Computed values

- monoclinic RuNi3Ge2Si2 (Pm): DFT-PBEsol mean atomic volume 13 A^3/atom
- rhombohedral La2FeAlO6 (R-3): DFT-PBE (remark: not the ground state) mean atomic volume 12 A^3/atom
- rhombohedral ordered NiGe0.25Si0.75 (R3), (0001) biaxial strain, ε = -1.2%: PET-OMat-S (machine-learned potential) mean atomic volume 12 A^3/atom
- Pd (Fm-3m): rSCAN mean atomic volume 15 A^3/atom; vs observed: volume 14.75 Å³/atom (diffraction)
- Ge (Ia-3): PET-OMat-S (machine-learned potential) mean atomic volume 22 A^3/atom; vs observed: Ge (Fd-3m): volume 22.64 Å³/atom (298 K, diffraction)
- Cu2MgSnS4 (I-4), +2% biaxial strain in the (001) plane: PET-MAD-S 1.6 (machine-learned potential) mean atomic volume 21 A^3/atom
- ZrTaGe2Si2 (C2): MACE-MPA-0 (machine-learned potential) mean atomic volume 16 A^3/atom
- SnGe (F222), -3.6% biaxial strain in the (100) plane: DFT-PBEsol mean atomic volume 22 A^3/atom